Calculated properties

* calcium ruthenium iridium oxide Ca2RuIrO6 in P21/c: HSE calculated lowest direct bandgap 0.85 eV, theoretical density 6.90 g/cm³, energy relative to competing phases 20 meV atom⁻¹
* α-Al2O3 in R-3c: HSE calculated lowest direct bandgap 8.14 eV [expt.: band gap 8.7 eV (hR10, ceramic, >99% purity)]
* orthorhombic calcium titanium oxide: HSE calculated lowest direct bandgap 3.92 eV [expt.: smallest direct gap 3.5 eV (orthorhombic perovskite, Gamma-Gamma, approximate)]
* ilmenite CdTiO3 in R-3: HSE calculated lowest direct bandgap 4.76 eV [expt.: CdTiO3 (R-3): band gap 4.03 eV (film, 174.85 nm, UV-Vis transmission)]
* NaLa(CO3)2 in Pmc21: HSE calculated lowest direct bandgap 6.76 eV
* AlSb in F-43m: r2SCAN+rVV10 calculated lowest direct bandgap 2.10 eV [expt.: smallest direct gap 2.3 eV (300 K)]
* KLi2BO3 in Pnma: HSE calculated lowest direct bandgap 5.97 eV
* BaSrYSbO6 in F-43m: HSE calculated lowest direct bandgap 5.61 eV
* KSbTeO6 in P-31c: HSE calculated lowest direct bandgap 4.75 eV
* silver mercury gallium selenide AgHg2GaSe4 in I-42m: r2SCANh calculated lowest direct bandgap 0.56 eV, theoretical density 6.88 g/cm³, energy relative to competing phases 2 meV atom⁻¹
* Na3BP2 in P21/c: HSE06+D3 calculated lowest direct bandgap 2.80 eV, theoretical density 1.82 g/cm³, energy relative to competing phases 115 meV atom⁻¹ [expt.: density 1.696 g/cm³ (monoclinic, single crystal, X-ray density)]
* LiMgSbO4 in Imma: HSE calculated lowest direct bandgap 4.68 eV
* MgZnSi2P4 in I-4: HSE calculated lowest direct bandgap 2.02 eV
* Cr2(PO4)(P2O7) in Cc: HSE calculated lowest direct bandgap 1.37 eV, theoretical density 3.24 g/cm³, energy relative to competing phases 53 meV atom⁻¹
* ordered Mg0.5Hg0.5Te in I-42d: HSE calculated lowest direct bandgap 1.57 eV, calculated band gap with SOC 1.28 eV
* bismuth magnesium oxide BiMgO3 in R3: HSE calculated lowest direct bandgap 2.63 eV
* chalcopyrite CuGaTe2 in I-42d: HSE calculated lowest direct bandgap 1.32 eV [expt.: band gap 1.23 eV (chalcopyrite)]
* BiAlTeO6 in P312: HSE calculated lowest direct bandgap 4.01 eV
* rubidium lead selenide Rb2PbSe2 in P21/c: HSE calculated lowest direct bandgap 2.05 eV
* barium aluminum borate difluoride in P-62c: HSE calculated lowest direct bandgap 8.40 eV [expt.: optical gap 7.52 eV (UV absorption edge)]
* Ca7Zr(BO3)6 in R-3: HSE calculated lowest direct bandgap 6.27 eV
* CuZn2AlSe4 in I-42m: HSE calculated lowest direct bandgap 2.24 eV, calculated band gap with SOC 2.18 eV
* hafnium vanadium oxide HfV2O6 in C2/m: HSE calculated lowest direct bandgap 3.01 eV, theoretical density 5.09 g/cm³, energy relative to competing phases 19 meV atom⁻¹
* zirconium tungsten oxide ZrWO4 in P-1: HSE calculated lowest direct bandgap 1.86 eV, calculated band gap with SOC 1.55 eV
* ordered In0.75Al0.25P in P-43m: HSE calculated lowest direct bandgap 2.07 eV, calculated band gap with SOC 2.04 eV [expt.: In0.75Al0.25P (alloy, P63mc): band gap 2.05 eV (nanostructure, 300 K, cathodoluminescence)]
* silver iron indium telluride AgFe2InTe4 in I-42m: HSE calculated lowest direct bandgap 2.01 eV
* gadolinium gallium oxide Gd3GaO6 in Cmc21: HSE calculated lowest direct bandgap 5.43 eV
* BaTeS3 in Pnma: HSE calculated lowest direct bandgap 2.91 eV
* lithium magnesium arsenide LiMgAs in F-43m: HSE calculated lowest direct bandgap 2.26 eV
* lithium gold sulfide LiAuS in Fddd: HSE calculated lowest direct bandgap 2.22 eV, calculated band gap with SOC 1.90 eV
* sodium lanthanum ruthenium hydride NaLaRuH6 in F-43m: HSE calculated lowest direct bandgap 3.85 eV
* mullite-type Bi2Fe4O9: r2SCANh calculated lowest direct bandgap 3.02 eV, theoretical density 6.44 g/cm³, energy relative to competing phases -5 meV atom⁻¹ [expt.: density 6.53 g/cm³; Bi2Fe4O9 (Pbam): smallest direct gap 2.8 eV (film, optical)]